Computed values

PBE gives TaV2Fe9 [P4/mmm, #123] an energy of formation of -0.12 eV/atom.

r2SCAN gives Na2CO3 (disodium carbonate) [C2/m, #12] a theoretical band gap of 4.84 eV.

PET-OMat-S (machine-learned potential) predicts that CSi3 [Cmcm] has a shear modulus (Hill average) of 78.54 GPa, a Young's modulus (Hill average) of 194.6 GPa, a Poisson's ratio (Hill average) of 0.239, a Vickers hardness (empirical estimate) of 11.86 GPa, a longitudinal speed of sound in a polycrystal of 9.279 km/s and a transverse speed of sound in a polycrystal of 5.436 km/s.

PBE0@PBE predicts that CsAgO [Cmcm, #63] (at the lattice parameters of CsAuO) has a theoretical smallest direct gap of 3.599 eV.

rSCAN predicts that PtHgIn [P3m1, #156] (under biaxial strain of -3.6% in the (0001) plane) has a density of states within about 0.2 eV of the Fermi level of 0.388 states/eV per atom.

CHGNet 0.3.0 (machine-learned potential) predicts that vacancy-ordered double perovskite cesium hexachloroplatinate(IV) [Fm-3m, #225] ((001) biaxial strain, ε∥ = +1.5%, ε⊥ = 0) has an energy relative to the unstrained cell of 1.063 meV/atom and a mean in-plane stress, positive in tension of 0.305 GPa.

PBE gives Li4ZnCd3As4 [P-43m] (at 2 GPa) a lattice constant a of 6.169 Å, a density of 5.163 g/cm³, a mean distance to the nearest neighbour of 2.638 Å, a shortest distance from Zn to its first shell of neighbours of 2.568 Å, a longest distance from Zn to its first shell of neighbours of 2.568 Å and a change in volume of -3.756 %.

SevenNet-0 (machine-learned potential) predicts that Pb2MgF6 [I4/mmm, #139] has an energy of formation of -2.71 eV/atom.

PBEsol predicts that ordered Mg0.5Zn0.5O [Cm, #8] (under biaxial strain of -3% in the (001) plane) has a theoretical smallest direct gap of 1.919 eV. When Mg0.5Zn0.5O (alloy, P63mc) is measured, the band gap is 4.5 eV (film).

PBE predicts that InNbO2 [R-3m] has a volume of 15.5 Å³/atom.

LDA gives TiSiC2 [P3m1, #156] (remark: doubtful) a hole mass (harmonic mean over directions) of 0.700 m_e.

PBEsol predicts that CuIn2 [Amm2, #38] (at 1 gigapascals) has a longest distance from In to its first shell of neighbours of 3.287 Å and a change in volume of -1.724 %.

PBE gives Ag6SbBi [P-6m2, #187] a volume of 22.5 Å³/atom.

HSE06@PBE predicts that anti-K2NiF4-type Ca4Sb2O (under biaxial strain of +0.8% in the (001) plane) has a theoretical band gap of 1.66 eV.

SevenNet-0 (machine-learned potential) predicts that YNbO4 (yttrium orthoniobate) [Cmmm, #65] has a bulk modulus of 156 GPa.

PBEsol predicts that Fe2PtPd [Cmmm, #65] (at the lattice parameters of Fe2PtNi) has a density of states within about 0.2 eV of the Fermi level of 0.611 states/eV per atom, a mean Fermi velocity of 4.470 10⁵ m/s, a spin polarisation near the Fermi level of -28.96 %, a largest spin moment on one atom of 2.725 μB, a Drude plasma energy (mean over directions) of 6.314 eV and a resistivity times mean free path, ρλ (mean over directions) of 7.986 10⁻¹⁶ Ω m².

LDA predicts that BiCoO3 [R3c] has a volume of 10.7 Å³/atom.

rSCAN gives wurtzite gallium monoarsenide a theoretical smallest direct gap of 0.948 eV. Experimentally, GaAs (cubic, F-43m) has a band gap of 1.4 eV (298 K).

LDA predicts that Sb [Pm-3m] (at 3 GPa) has a volume of 27.2 Å³/atom. Experiment gives Sb (Pm-3m) at ambient pressure a volume of 31.55 Å³/atom (diffraction).

r2SCAN+D3(BJ) gives K2NaCl3 [P-3m1, #164] (under biaxial strain of +1.2% in the (0001) plane) a theoretical band gap of 5.82 eV.

PBE gives Ru7Co [Cmmm] (on the lattice of Fe7Co) a density of states within about 0.2 eV of the Fermi level of 1.267 states/eV per atom, a spin polarisation near the Fermi level of -13.98 % and a largest spin moment on one atom of 0.653 μB.

PBEsol predicts that PbHg2ZnTe4 [Pmm2] (+1% biaxial strain in the (001) plane, other dimensions held) has a mean distance to the nearest neighbour of 2.773 Å, a shortest distance from Hg to its first shell of neighbours of 2.819 Å and a longest distance from Hg to its first shell of neighbours of 2.964 Å.

revPBE gives LiMnPO4 [I-4] a net moment of 0.71 μB/atom.

GFN1-xTB (tight binding) gives W3MoS6Se2 [Imm2, #44] (under biaxial strain of -1% in the (010) plane) a hole mass (harmonic mean over directions) of 1.054 m_e, an energy relative to the unstrained cell of 2.419 meV/atom and a mean in-plane stress, positive in tension of -2.236 GPa.